Q: What does r2SCAN give for hcp Al?
A: The V/N is 15.9 Å³ per atom.
Experimentally, Al (Fm-3m) has a volume of 16.60 Å³/atom (diffraction).

Task: estimate the r2SCAN result for CsCl-type ZnRh.
Answer: V/N 13.5 Å³ per atom

Q: What does PET-OMAD-S+D3(BJ) (machine-learned potential) give for InPS4 (I-4, tetragonal)?
A: The V/N is 22.1 Å³ per atom.
Experimentally, it has a volume of 23.87 Å³/atom (diffraction).

Q: What does PBEsol give for Pb2TeS (R-3m, rhombohedral) (+2% uniaxial strain along [11-20])?
A: The V/N is 29.3 Å³ per atom.

Task: estimate the AM05 result for TiTaO4 (P-421m).
Answer: V/N 11.2 Å³ per atom

Q: What does MACE-MPA-0 (machine-learned potential) give for Pb3ZrNb2O9 (P4mm) (-0.8% uniaxial strain along [001])?
A: The V/N is 14.4 Å³ per atom.

Task: estimate the r2SCAN+rVV10 result for MgLu2Ta (Fm-3m, cubic).
Answer: V/N 23.0 Å³ per atom

Q: What does PBE give for KHgSb (P6_3/mmc, hexagonal)?
A: The V/N is 36.4 Å³ per atom.